Calculated properties

crystal & symmetry & case & theory & remark & average volume per atom [Å^3/atom] & experimental value \\
\hline
rhombohedral Al1 Cu2 O4 Sc1 & R$\bar{3}$m & - & r2SCAN & - & 11.4 & - \\
UNiGa & P-62m & - & HSE06 & doubtful: it relaxed to a cell whose proportions differ from the given one's by over 8% & 17.6 & volume 17.32 Å³/atom (diffraction) \\
monoclinic Nb1 S2 Se6 Sn3 & P2/m & - & r²SCAN+rVV10 & - & 25.0 & - \\
rhombohedral Cr2 S8 Sr3 & R$\bar{3}$m & - & r2SCAN & - & 23.8 & - \\
tetragonal Ge2 Ta1 V2 & P4/mbm & uniaxially strained by +2% along [100] & r2SCAN & - & 14.9 & - \\
hexagonal Ba1 Ni2 Ru3 & P6/mmm & - & r2SCAN & - & 16.6 & - \\
cubic Ba1 Fe1 O6 Sc1 Sr1 & F$\bar{4}$3m & - & MACE-MPA-0 (machine-learned potential) & - & 13.3 & - \\
monoclinic ordered Hg$_{0.2}$Zn$_{0.8}$Se$_{0.2}$Te$_{0.8}$ & Cm & - & r2SCAN & - & 28.5 & - \\
tetragonal Cu1 Mn4 Pt3 & I4/mmm & P = 15 GPa & rVV10 & - & 12.9 & - \\
cubic Cu7 Ti1 & Fm$\bar{3}$m & - & PET-OMat-S (machine-learned potential) & - & 12.6 & - \\
orthorhombic Mg1 Si1 Sr1 & Pnma & uniaxially strained by +1% along [100] & HSE06 & - & 25.4 & - \\
Au₄TeSeS₆ & P1, No. 1 & - & PET-OMat-S (machine-learned potential) & doubtful: it relaxed to a cell whose proportions differ from the given one's by over 8% & 27.5 & - \\
rhombohedral Ca1 F6 Rh1 & R$\bar{3}$ & - & PBEsol & - & 15.4 & - \\
tetragonal W1 Y2 & I4/mmm & P = 2 GPa & r²SCAN+SOC & - & 25.6 & - \\
cubic Ag4 Sn1 Sr1 & F$\bar{4}$3m & - & PBEsol & - & 20.7 & - \\
Pd8Sn2Bi & C2/m & - & HSE06 & - & 16.9 & - \\